DFT results

InGaCdO4 (R3m), keeping the InGaZnO4 lattice / GGA-PBE (remark: doubtful) / orientationally averaged electronic relative permittivity ε_r,∞: 4.768 / long-wavelength refractive index n_∞ averaged over polarisation directions: 2.184
KBiO2 (R-3m) / r²SCAN / lowest ω_opt(Γ) (< 0 if imaginary): -91.77 cm^-1
ordered SrHf0.5Ti0.5O3 (I4/m) / LAK (remark: doubtful) / directionally averaged hole effective mass (harmonic mean): 1.905 m_0
ZnGeCl6 (R-3) / MACE-MPA-0 (machine-learned potential) / G_H: 10.17 GPa / E_VRH: 26.03 GPa / elastic constant C11: 27.03 GPa / elastic constant C12: 7.59 GPa / elastic constant C13: 17.58 GPa / elastic constant C33: 59.86 GPa
LiHgP (F-43m), under biaxial strain of +1% in the (111) plane / GGA-PBE / unit-cell edge length a: 6.189 angstrom / calculated density: 6.682 g/cm3 / average nearest-neighbor distance: 2.661 angstrom / shortest Hg–neighbor distance in the first coordination shell: 2.665 angstrom / longest Hg bond length in the first coordination shell: 2.685 angstrom / (111) out-of-plane strain: -0.571 %
CuAl3 (R-3m), +1.5% biaxial strain in the (11-20) plane / GGA-PBE (remark: doubtful) / mean biaxial stress (tension positive): 2.231 GPa
MgSnN2 (P3m1) / PET-OMat-S (machine-learned potential) / elastic constant C44: 49.96 GPa
NiFeCr4S8 (F-43m) / GGA-PBEsol (remark: not the ground state) / atomic volume: 15.8 A^3/atom
V6BC3 (Amm2) / r²SCAN / atomic volume: 9.3 A^3/atom
zincblende BN / PET-OMat-S (machine-learned potential) / atomic volume: 5.9 A^3/atom; vs measured: volume 5.91 Å³/atom (diffraction)
CoNiZnSn (P4mm), under biaxial strain of -1.2% in the (001) plane / SCAN / electronic DOS in a window of about ±0.2 eV centered on the Fermi energy: 0.442 states/eV per atom / spin polarization near the Fermi level: -15.98 % / maximum local spin moment: 1.288 μ_B
CdHgZnSe3 (Imm2) / GGA-PBEsol / atomic volume: 26.4 A^3/atom